First-principles data

With r2SCAN+rVV10, we obtain for trigonal ordered MoS<sub>0.5</sub>Se<sub>0.5</sub>Te (space group P3m1, trigonal) (under biaxial strain of -2% in the (0001) plane) a unit cell dimension a of 3.317 Å, a c of 13.62 Å, a crystal density of 7.143 g/cc, an average distance from each atom to its closest neighbor of 2.578 Å, a shortest bond length from Se to its first coordination sphere of 2.541 Å and a longest center-to-vertex distance in the Se coordination polyhedron of 2.541 Å.
With PBE, we obtain for defect chalcopyrite zinc indium selenide (under biaxial strain of +2% in the (001) plane) a strain-induced change in total energy of 2.980 meV per atom and an avg. in-plane stress (+ = tension) of 0.822 GPa.
With r2SCAN, we obtain for tetragonal scandium tantalate (ScTaO<sub>4</sub>) (space group P-4m2, tetragonal) (remark: doubtful) an average electron effective mass of 0.72 m_e.
With r2SCAN, we obtain for orthorhombic ordered W<sub>0.75</sub>Mo<sub>0.25</sub>S<sub>2</sub> (space group Imm2, orthorhombic) (under biaxial strain of -1% in the (010) plane) a hole effective mass (harmonic mean over directions) of 0.667 m_e.
With PBEsol, we obtain for tetragonal Ti-Ru-Ir-Al compound TiRuIrAl (space group P4mm, tetragonal) (ε = +3% along [001], all other strain components zero) (remark: without LO-TO splitting) a maximum zone-center phonon frequency (no LO-TO splitting) of 388 cm⁻¹.
With WC, we obtain for an atomically thin sheet of vanadium tin selenide (VSnSe<sub>4</sub>) (uniaxial strain ε<sub>yy</sub> = +1%, y in-plane and ⊥ shortest lattice vector) (remark: doubtful) a total magnetic moment per atom of 0.1 μ_B/atom.
With PBEsol, we obtain for hexagonal cobalt manganese phosphide (CoMnP) (space group P-62m, hexagonal) (+0.75% strain applied along the [1-100] axis) a V/N of 11 Å³/atom. In experiments on unstrained CoMnP (Pnma), the volume is 11.68 Å³/atom (diffraction).
Calculations on orthorhombic BaMgHfZrO<sub>6</sub> (space group Pmmm, orthorhombic) with PBEsol yield a V/N of 14 Å³/atom.
With GLLB-SC, we obtain for hexagonal phosphorus tribromide (PBr<sub>3</sub>) (space group P6<sub>3</sub>, hexagonal) a calculated direct gap E<sub>g</sub>,dir of 4.899 eV.
With PBE, we obtain for MnAu3 (space group Cmmm) (remark: not the ground state; doubtful: it includes the strain energy of another functional's geometry) a ΔH<sub>f</sub> of 0.1 eV per atom.
Calculations on trigonal ordered In<sub>0.5</sub>Ga<sub>0.5</sub>N (space group P3m1, trigonal) (under biaxial strain of +2% in the (0001) plane) with PBEsol yield a V/N of 14 Å³/atom.
Calculations on orthorhombic tantalum niobium selenide (TaNbSe<sub>5</sub>) (space group Pmn2<sub>1</sub>, orthorhombic) with PBE yield a ΔH<sub>f</sub> of -0.5 eV per atom.